Calculated properties

Task: estimate the MACE-MPA-0+D3(BJ) (machine-learned potential) result for GePbN2O (Cm).
Answer: cell volume per atom 16.3 Å^3/atom

Q: What does DFT-PBEsol give for GaAlSc2O6 (R3)?
A: The G_VRH is 87.45 GPa, the isotropic Young's modulus in the Voigt–Reuss–Hill (VRH) scheme is 227.3 GPa, the highest phonon frequency at q = 0 for the cell used in the calculation is 664.9 cm⁻¹, the enthalpy of mixing ΔH_mix from the R3c end members ScAlO3 and ScGaO3 is 4.624 meV per atom, the ν (Hill average) is 0.300 and the speed of sound (longitudinal, polycrystalline) is 8.151 km s⁻¹.

Q: What does WC give for the neutral point defect Li(i) in cubic Hf3N4 (I-43d) (28-atom cell, N-rich growth conditions) (remark: doubtful: it includes the strain energy of another functional's geometry)?
A: The defect formation enthalpy ΔH_f is 3.76 eV.

Task: estimate the DFT-PBE result for Ni4PtFe5 (Pmmm).
Answer: cell volume per atom 11.9 Å^3/atom

Q: What does SevenNet-0 (machine-learned potential) give for the (010) surface of W5Mo (Cmmm) (4.5 Å film)?
A: The surface energy is 2.91 J m-2.

Task: estimate the PBE+D3(BJ) result for TiHfS4 (P-3m1).
Answer: cell volume per atom 20.0 Å^3/atom

Q: What does DFT-PBEsol give for GeSiO4 (C2221)?
A: The calculated smallest valence-to-conduction band gap at the same k-point is 3.984 eV.

Task: estimate the DFT (LDA) result for the (110) face of PtCs2H3F3 (Fmm2) (12.4 Å thick) (remark: doubtful: it includes the strain energy of another functional's geometry).
Answer: surface energy 0.20 J m-2

Task: estimate the DFT-PBE result for an ultrathin sheet of Hf3S3Te2Se (remark: doubtful: the cell and its end members may not have kept one structure).
Answer: E_mix (reference: HfSTe and HfSSe sheets of the same type) 1.276 meV per atom

Task: estimate the DFT-PBE result for the (010) face of MoW2Si6 (Fmmm) (7.9 Å thick).
Answer: workfunction 4.48 eV

Task: estimate the PBE0@PBE result for the (001) face of CsBSe3 (P21/c) (5.9 Å thick).
Answer: conduction band minimum below the vacuum level 2.20 eV

Task: estimate the HSE06@PBE result for the (10-10) face of GaLiS2 (P-3m1) (15.3 Å thick).
Answer: calculated smallest valence-to-conduction band gap at the same k-point 2.417 eV
When bulk GaLiS2 (Pna21) is measured, the band gap is 4.15 eV.

Task: estimate the DFT-PBE result for the (11-20) face of K2ClBr (R-3m) (4.5 Å thick).
Answer: calculated energy band gap 4.32 eV

Task: estimate the DFT-HSE06 result for HgZnTe2 (P-4m2).
Answer: calculated energy band gap 0.90 eV

Task: estimate the DFT-r2SCAN result for the (110) face of NiSi2 (Fm-3m) (11.4 Å thick).
Answer: workfunction 4.64 eV
Measurements on NiSi2 (Fm-3m) find a work function of 5.03 eV.

Task: estimate the RPBE result for the (10-10) face of α-GaN (5.5 Å thick) (remark: doubtful: it includes the strain energy of another functional's geometry).
Answer: surface energy 1.57 J m-2

Task: estimate the DFT-HSE06 result for the (001) face of anatase-type SnO2 (15.6 Å thick) (remark: doubtful: the step to a band edge, which was taken from another method's bands, may not hold here).
Answer: conduction band minimum below the vacuum level 6.27 eV
As measured, SnO2 (P42/mnm) has an electron affinity of 4.8 eV.

Task: estimate the WC result for the (11-20) face of VTaC (P3m1) (6.0 Å thick).
Answer: workfunction 3.23 eV

Task: estimate the DFT-r2SCAN result for Si-XII.
Answer: cell length a 9.426 Å and unit-cell parameter c 5.661 Å

Q: What does DFT-r2SCAN give for the neutral point defect C(Si) (next to 1 C) in Si7C (P-43m) (32-atom cell, Si-rich growth conditions) (remark: doubtful: it includes the strain energy of another functional's geometry)?
A: The defect formation enthalpy ΔH_f is 0.86 eV.

Q: What does PBE0@PBE give for the (001) face of B1 RbCl (19.6 Å thick)?
A: The calculated energy band gap is 6.84 eV.
In the lab, bulk RbCl (Fm-3m) shows a band gap of 8.5 eV.

Q: What does vdW-DF give for the (11-20) face of PbSbAsO6 (P312) (10.4 Å thick) (remark: doubtful: it includes the strain energy of another functional's geometry)?
A: The surface energy is 0.81 J m-2.

Task: estimate the PET-OMAD-S+D3(BJ) (machine-learned potential) result for ZrHf3Si4Se4 (I4mm).
Answer: cell volume per atom 17.0 Å^3/atom

Q: What does DFT-r2SCAN give for the (001) face of monoclinic ZrO2 (5.2 Å thick)?
A: The surface energy is 1.37 J m-2.
In experiments on ZrO2 (monoclinic, P21/c), the mean surface energy is 3.4 J/m² (surface enthalpy, anhydrous surface, averaged over facets, calorimetry on nanoparticles).